Simulation summary

- Pb<sub>3</sub>Sn<sub>2</sub>SeTe<sub>4</sub> [I4mm]: optB86b-vdW volume 32.5 Å³ per atom
- CaMnCr4Se8 [F-43m]: r²SCAN energy of formation -1.01 eV per atom
- HfZrPt<sub>2</sub>S<sub>8</sub> [C2/m]: r²SCAN+D3(BJ) volume 20.6 Å³ per atom
- AcHgO<sub>6</sub>I [P312], +1% biaxial strain in the (10-10) plane: PBEsol (remark: without LO-TO splitting) top optical phonon 681 cm⁻¹
- CaCdO<sub>2</sub> [P4/mmm]: vdW-DF energy of mixing from CaO and CdO in the Fm-3m structure -20.81 meV/atom
- Ga<sub>3</sub>PBi<sub>2</sub> [P3m1]: PBEsol (remark: without LO-TO splitting) top optical phonon 325 cm⁻¹
- Sr2H3Br [P-3m1], on the lattice of Ba2H3Br: PBEsol theoretical band gap 1.75 eV
- Zn<sub>4</sub>S<sub>3</sub>Te [R3m]: PBE0 lowest optical phonon at the zone centre (negative if imaginary) 42.97 cm⁻¹
- Sc3HfZr2P6 [C2/m]: HSE06 density of states within about 0.4 eV of the Fermi level 0.302 states/eV per atom, energy of mixing from ScHfP2 and ScZrP2 in the R-3m structure -0.482 meV/atom
- InBr<sub>2</sub>I [P6<sub>3</sub>/mmc]: r²SCAN (remark: without LO-TO splitting) top optical phonon 198 cm⁻¹
- K2PdBr4 [I4/mmm]: PBEsol energy of formation -1.29 eV per atom [measured: K2PdBr4 (P4/mmm): formation enthalpy = -938.1 kJ/mol, or -1.389 eV/atom (298.15 K, National Bureau of Standards selected thermochemical value)]
- Rh3Si [P4/mmm]: LDA density of states within about 0.2 eV of the Fermi level 1.507 states/eV per atom, mean Fermi velocity 2.512 10⁵ m/s, largest spin moment on one atom 0.000 μB
- Ti<sub>2</sub>GeN [R-3m]: PET-OMAD-S (machine-learned potential) volume 12.7 Å³ per atom
- GaAl<sub>2</sub>P<sub>3</sub> [Imm2]: PBEsol volume 20.4 Å³ per atom
- CaIr2SiSn [I4mm]: LAK volume 19.5 Å³ per atom
- CaYSb [P4/nmm]: HSE12s theoretical band gap 0.00 eV
- Rb<sub>2</sub>PbCd<sub>2</sub>Se<sub>4</sub> [C2/m], +2% uniaxial strain along [010]: PBEsol (remark: without LO-TO splitting) top optical phonon 197 cm⁻¹
- HfZrCoNi [Amm2], +2% biaxial strain in the (001) plane, other dimensions held: r²SCAN lowest optical phonon at the zone centre (negative if imaginary) 104.7 cm⁻¹
- Al3NAs2 [I-4m2], +4.5% biaxial strain in the (001) plane: GW (G0W0@r²SCAN) theoretical smallest direct gap 1.782 eV
- In4Pd4BiSb3 [P-43m]: HSE06 density of states within about 0.4 eV of the Fermi level 0.353 states/eV per atom
- TiTaGaC [P-3m1], -3% biaxial strain in the (0001) plane: r²SCAN density of states within about 0.2 eV of the Fermi level 0.246 states/eV per atom, energy relative to the unstrained cell 30.54 meV/atom, mean in-plane stress, positive in tension -12.51 GPa
- CuNbO<sub>3</sub> [C2/m], -2% biaxial strain in the (001) plane: MACE-MPA-0+D3(BJ) (machine-learned potential) energy relative to the unstrained cell 3.791 meV/atom, mean in-plane stress, positive in tension -2.294 GPa
- Ga<sub>2</sub>STe<sub>2</sub> [Imm2]: SCAN+rVV10 energy of formation -0.44 eV per atom
- Nb<sub>2</sub>VRh [P4/mmm], +4.5% biaxial strain in the (001) plane: revTPSS density of states within about 0.2 eV of the Fermi level 0.975 states/eV per atom, mean Fermi velocity 3.027 10⁵ m/s, energy relative to the unstrained cell 58.02 meV/atom, mean in-plane stress, positive in tension 12.62 GPa